Computed values

LDA predicts that rhombohedral Ti3NbC4 (space group R-3m) (biaxial ε∥ = -1%, (0001) plane) has a volume of 10 Å3/atom. PBE predicts that Fe2NO5 (space group I41/amd) (remark: doubtful: it includes the strain energy of another functional's geometry) has a heat of formation of -0.5 eV per atom. r2SCAN gives Pb3CdTe4 (space group Imma) (-0.8% biaxial strain in the (100) plane) a volume of 33 Å3/atom. PET-MAD-S 1.6 (machine-learned potential) predicts that trigonal Hg6S2Se3Te (space group P3m1) has a lowest zone-center optical phonon frequency (negative if imaginary) of 15.20 cm^-1. PBEsol predicts that tetragonal ordered In0.2Ga0.8P (space group I-4) has a calculated density of 4.328 g/cc, an average nearest-neighbour interatomic distance of 2.374 Å, a lattice constant a of 8.727 Å, a c-axis lattice parameter of 5.527 Å and an avg. NN distance at the P site (4 neighbors) of 2.393 Å. PBE gives tetragonal InBi3N4 (space group I4/mmm) (remark: doubtful: it includes the strain energy of another functional's geometry) a heat of formation of 0.5 eV per atom. SevenNet-l3i5 (machine-learned potential) gives rhombohedral AlAgTe2 (space group R-3m) a bulk elastic modulus of 49 GPa. PBEsol predicts that monoclinic Ge5C3 (space group Cm) (biaxial ε∥ = +1.5%, (001) plane) has a maximum first-shell Ge–neighbour separation r_max of 2.408 Å and an εzz (z normal to the (001) plane) of -1.139 %. PBE gives rutile-type CaBr2 (space group P4_2/mnm) (uniaxial [110] strain of -1%) an average electron effective mass of 0.75 m0. PBE gives Co4Hf4Si7 (space group I4/mmm) (-1% biaxial strain in the (001) plane) an εzz (z normal to the (001) plane) of 0.507 %. Experiment gives FeZr2 (I4/mcm) a volume of 19.01 Å³/atom (diffraction). PET-OMat-S (machine-learned potential) gives C16 FeZr2 a volume of 19 Å3/atom. PBEsol gives cubic MoFe7 (space group Im-3m) (lattice fixed to that of Fe7Co) a calculated bandgap energy of 0.0 eV. Experimentally, GaSe (P63mc) has a hole mass of 2.16 m_e (film, 1 layer, in the basal plane, room-temperature ARPES). PBE+D3(BJ) predicts that δ-GaSe (space group P63mc) has a mh* (harmonic average over directions) of 0.209 m0. WC predicts that monoclinic PtFeGe2 (space group P2_1) (biaxial ε∥ = +1.2%, (001) plane) has a largest on-site spin moment of 1.627 Bohr magnetons. PBE+D3(BJ) gives MoCl (space group R-3m) a D(E) averaged from about 0.2 eV below to about 0.2 eV above EF of 1.018 states/eV per atom, an average vF of 2.365 10⁵ m/s, a Drude plasma energy ħω_p averaged over directions of 3.122 eV, an ωp (basal plane) of 3.720 eV, a Drude plasma frequency for light polarized along c of 1.248 eV and a ρ0λ averaged over transport directions of 13.79 10⁻¹⁶ Ω m². In the lab, CdS (F-43m) at ambient pressure shows a volume of 24.81 Å³/atom (diffraction). RPBE gives CdS (space group P63mc) (at 1.5 GPa) a volume of 26 Å3/atom.